When PbMn4O7(SeO3) in P1, no. 1 is calculated with r²SCAN+U+rVV10, the calculated VBM–CBM gap is 1.2 eV.
When BiNbO4 in P2/c, no. 13 is calculated with r²SCAN, the elastic shear modulus is 55 GPa and the Young's modulus (Y) is 144 GPa.
We ran the study of doping limits (r²SCAN+rVV10, against HSE06's band edges) on BPS3 in R-3, no. 148 and found that its p-type pinning energy relative to the VBM is -0.44 eV and its n-type doping limit (E_CBM − EF) is 0.79 eV.
When Rb2MgZn2Si2H10 in C2/m, no. 12 is calculated with HSE06, the calculated Eg (direct) is 3.03 eV.
We ran r²SCAN on GaN(11-20) surface in P6cc, no. 184 and found that its surface energy σ is 1.1 J/m2.
When K3Ca12Bi4Se3Br9 in Pm-3n is calculated with HSE06, the calculated Eg (direct) is 2.32 eV.
We ran r²SCAN on Nb5Pd5Te2 in P-4m2, no. 115 and found that its formation energy is -0.3 eV/atom.
When the (001) surface of Mn2Al2Ge in P4/nmm is calculated with r²SCAN, the surface energy σ is 1.2 J/m2.
When HfZr2O6 in P42/nmc, no. 137 is calculated with r²SCAN, the net magnetization is 0.0 Bohr magnetons per atom.
When CsHf12B16Sb8 in P-3m1, no. 164 is calculated with r²SCAN+rVV10, the bulk modulus is 66 GPa.
When wurtzite CdSe(10-10) surface in P63mc, no. 186 is calculated with r²SCAN+rVV10, the ionisation energy is 6.0 eV. Experimentally, CdSe (P63mc) has an ionisation energy of 6.62 eV (photoemission).
When Li4YMgN3 in C222, no. 21 is calculated with r²SCAN, the net magnetization is 0.0 Bohr magnetons per atom.
We ran r²SCAN on Ge2O3(TeO3) in P31m, no. 157 and found that its ρ_calc is 6.13 g cm⁻³, its energy relative to the most stable decomposition products is 113 meV atom⁻¹ and its atomization energy per atom is 4.47 eV/atom.
When Ba3Bi4O9 in R3, no. 146 is calculated with r²SCAN+U, the ρ_calc is 7.49 g cm⁻³ and the energy relative to the most stable decomposition products is 71 meV atom⁻¹.
We ran the study of a defect (r²SCAN, against HSE06's band edges) on interstitial hydrogen in SiB2CP2 in Cmc21, no. 36 and found that its ΔEf of the defect at midgap under optimal growth conditions for its formation is 2.56 eV.
When Mg5Co2O8 in Immm, no. 71 is calculated with r²SCAN+U, the ρ_calc is 4.18 g cm⁻³ and the energy relative to the most stable decomposition products is 49 meV atom⁻¹.